Simulation summary

Task: estimate the MACE-MPA-0 (machine-learned potential) result for Pb2Sn3C5 (space group C2).
Answer: volume 17.1 Å³ per atom

Task: estimate the EAM (force field) result for α′-FeCo (pressure: 5 GPa).
Answer: volume 11.1 Å³ per atom
Experiment gives FeCo (Pm-3m) at ambient pressure a volume of 11.66 Å³/atom (diffraction).

Q: What does DFT-PBE give for CaNiAl9 (space group P63/mmc)?
A: The volume is 17.9 Å³ per atom.
Measurements on it find a volume of 18.07 Å³/atom (diffraction).

Task: estimate the PET-MAD-S 1.6 (machine-learned potential) result for Ge2SiC (space group #25) (uniaxial strain ε = +2% along [010]) (remark: doubtful: it relaxed to a cell whose proportions differ from the given one's by over 8%).
Answer: volume 16.1 Å³ per atom

Task: estimate the PET-OMat-S (machine-learned potential) result for YScN2 (space group P2/m).
Answer: volume 13.2 Å³ per atom

Task: estimate the DFT-PBE result for alpha-quartz SiO2.
Answer: volume 13.4 Å³ per atom
As measured, it has a volume of 13.03 Å³/atom (diffraction).

Task: estimate the DFT-PBEsol result for Al2GaInP4 (space group #6) (uniaxial strain ε = +0.75% along [010]).
Answer: volume 21.6 Å³ per atom

Q: What does PET-OMAD-S (machine-learned potential) give for Nb5TaC2N4 (space group #12) (+1.6% (010) biaxial strain)?
A: The volume is 10.9 Å³ per atom.

Q: What does DFT-PBE give for RuCo4Si10 (space group I4/mmm) (-2% biaxial strain in the (001) plane)?
A: The volume is 13.1 Å³ per atom.

Task: estimate the PBE+D3(BJ) result for Sb2SeTe2 (space group #12).
Answer: volume 29.0 Å³ per atom
When Sb2SeTe2 (R-3m) is measured, the volume is 30.32 Å³/atom (302 K, diffraction).

Q: What does DFT-r2SCAN give for ZnMgO2 (space group #12) (pressure: 10 GPa)?
A: The volume is 9.0 Å³ per atom.

Task: estimate the DFT (LDA) result for CaC2-II.
Answer: volume 14.9 Å³ per atom
In experiments on CaC2 (P-1), the volume is 16.32 Å³/atom (diffraction).

Q: What does MACE-MPA-0 (machine-learned potential) give for Zr2Ta3C5 (space group R-3m) (-1.2% biaxial strain in the (0001) plane)?
A: The volume is 11.7 Å³ per atom.

Task: estimate the DFT-PBEsol result for SnPbO3 (space group #155).
Answer: volume 14.9 Å³ per atom
Measurements on SnPbO3 (Fd-3m) find a volume of 15.39 Å³/atom (diffraction).

Q: What does DFT-PBEsol give for Ca2Si2AsP2Br3 (space group #8)?
A: The volume is 25.7 Å³ per atom.

Task: estimate the rSCAN result for Al (space group #220).
Answer: volume 17.2 Å³ per atom
Experiment gives Al (Fm-3m) a volume of 16.60 Å³/atom (diffraction).